[LDA] ScSbSTe2, freestanding sheet: calculated widest gap near the Fermi level = 1.084 eV, calculated gap between filled and empty levels = 1.084 eV
[PET-OMat-S+D3(BJ) (machine-learned potential)] ordered Sc0.6Al0.4N (space group Immm): volume = 10.1 Å³ per atom
[r2SCAN] Sb2SeTe2, As_Te defect (6-fold site) in a sheet, 12.5% As substitution (remark: doubtful): work function = 5.50 eV
[GFN1-xTB (tight binding)] GeSi8C3 (space group Cm): density of states within about 0.4 eV of the Fermi level = 0.160 states/eV per atom
[PBE] Hf2SeTe3 (space group P3m1): density of states within about 0.4 eV of the Fermi level = 0.341 states/eV per atom
[r²SCAN+D3(BJ)] gallium(II) sulfide (space group P6_3mc), freestanding sheet, number of layers: 3: hole mass (harmonic mean over directions) = 4.824 m_e
[PBEsol] ordered Mg0.5Zn0.5Te(11-20) surface (space group R3m), 4.4 Å thick layer: electron affinity = 3.06 eV
[PBEsol] PtKRbCl6 (space group F-43m): volume = 26.1 Å³ per atom
[PBE] ordered Si0.5Ge0.5 (space group R-3m), As_Ge defect, in-plane biaxial strain of -1%, (0001) orientation (pseudocubic {111}), 1-in-14 substitution: calculated widest gap near the Fermi level = 0.210 eV, calculated gap between filled and empty levels = 0.000 eV; vs experiment: Si0.5Ge0.5 (alloy, amorphous): optical gap 1.45 eV (film, hydrogenated a-Si,Ge:H, about 50 at.% Ge, glow discharge, Tauc plot)
[PBE+U] copper chromium disulfide (space group R3m), V_Cu^{×} defect, 28-site supercell (remark: doubtful: the moment doesn't fit the electron count, so bands are partly filled on this k-mesh): calculated widest gap near the Fermi level = 0.707 eV, calculated gap between filled and empty levels = 0.000 eV; vs experiment: CuCrS2 (R3m): band gap 0.83 eV (nanostructure, UV-vis-NIR absorption)
[PBEsol+D3(BJ)] gamma-gallium(II) selenide (space group R3m), freestanding sheet, 1 ML: ionization energy = 5.60 eV; vs experiment: GaSe (phase not stated): ionisation energy 5.4 eV
[r²SCANh] GaIn6P7 (space group R3m), neutral P vacancy (site 1 of 7), 42-atom cell: calculated widest gap near the Fermi level = 0.340 eV, calculated gap between filled and empty levels = 0.000 eV, largest spin moment on one atom = 0.070 μB
[PBEsol] rock salt yttrium monoselenide (space group Fm-3m), H_i^{×} defect, 32-atom simulation cell, Y-rich chemical potentials (remark: doubtful): formation energy = -0.09 eV
[HSE06@PBE] ordered ZnSn0.5Ge0.5O3 (space group R3), Ge_Zn^{×} defect (site 2 of 2), 40-site supercell: calculated widest gap near the Fermi level = 2.107 eV, calculated gap between filled and empty levels = 0.892 eV
[PBE+D3(BJ)] layered hexagonal AlN (space group P63/mmc): calculated band gap = 3.22 eV; vs experiment: AlN (wurtzite, P63mc): band gap 6.2 eV (300 K, direct)
[LDA] Zr2S3Se (space group P3m1), P substituting for S (site 2 of 3), 1 in 12 (remark: doubtful): density of states within about 0.4 eV of the Fermi level = 0.360 states/eV per atom